Computed values

compound, symmetry, case, functional, volume [Å³ per atom], observed
willemite-II Si3N4, I-43d, -, rSCAN, 9.5, "Si3N4 (P63/m): volume = 10.39 Å³/atom (200 K, diffraction)"
intermetallic ThRu₂Sn₂, "I4/mmm, No. 139", -, PET-OMat-S (machine-learned potential), 21.9, -
ordered PbGe₀.₅Sn₀.₅, "P3m1, No. 156", at p = 3 GPa, r2SCAN, 32.7, -
tantalum vanadium molybdenum phosphide Ta₂VMoP₄, "Pm, No. 6", uniaxial strain ∥ [010]: +1%, PET-OMAD-S (machine-learned potential), 14.8, -
4H-ZnS, -, "(0001) biaxial strain, ε = +0.8%", AM05, 19.4, "unstrained ZnS (4-layer polytype, P63mc): volume = 19.81 Å³/atom (diffraction)"
Al₈BC₅, "R3̄m, No. 166", -, PET-OMat-S (machine-learned potential), 12.0, -
tantalum chromium nitride Ta₂CrN₃, "P6̄2m, No. 189", at p = 6 GPa, PBEsol, 10.4, -
InAlPSb, Pmm2, -2% biaxial strain in the (001) plane, PET-OMat-S (machine-learned potential), 27.4, -
copper zinc oxide CuZn₂O₃, "P3m1, No. 156", -, SevenNet-0 (machine-learned potential), 12.2, -
GaAl3N4, Cc, -, PET-MAD-S 1.6 (machine-learned potential), 10.7, -
cobalt palladium silicide Co₂PdSi₆, "P3̄m1, No. 164", -, PBEsol, 13.5, -
strontium zinc germanide SrZn₂Ge₂, "I4/mmm, No. 139", -, SevenNet-l3i5 (machine-learned potential), 21.1, -
lithium tantalum niobium oxide Li₂TaNbO₆, "R3̄, No. 148", -, PBE, 10.9, -
Au, -, -, PBE, 17.9, "volume = 16.88 Å³/atom (293 K, diffraction)"
cobalt nickel silicide Co₃Ni₂Si₁₀, "R3̄m, No. 166", "(112̄0) biaxial strain, ε = -1.5%", PET-OMat-S (machine-learned potential), 12.7, -
intermetallic CoCu₃, "Cmmm, No. 65", -, PET-OMat-S (machine-learned potential), 11.5, -
zirconium tantalum titanium silicide ZrTa₂TiSi₄, "Pmmm, No. 47", at p = 3 GPa, PBEsol, 15.3, -
gallium aluminum nitride Ga₂AlN₃, "Imm2, No. 44", uniaxial strain ∥ [010]: +1%, r2SCAN, 11.1, -
GeTa3C3Sn, R3m, -, PBE, 16.6, -
Sr2HfTiO6, Fm-3m, +2.4% biaxial strain in the (001) plane, PBEsol, 13.2, -
BeBrCl, Ima2, -2% uniaxial strain along [001], PBE+D3(BJ), 24.2, -
ScAlN2, R-3m, -, MACE-MPA-0 (machine-learned potential), 10.0, -
intermetallic NiCuAl, "I4mm, No. 107", "(100) biaxial strain, ε = +2%", PBE, 12.3, -
PtPdGe2, P21, -, PBE, 16.7, -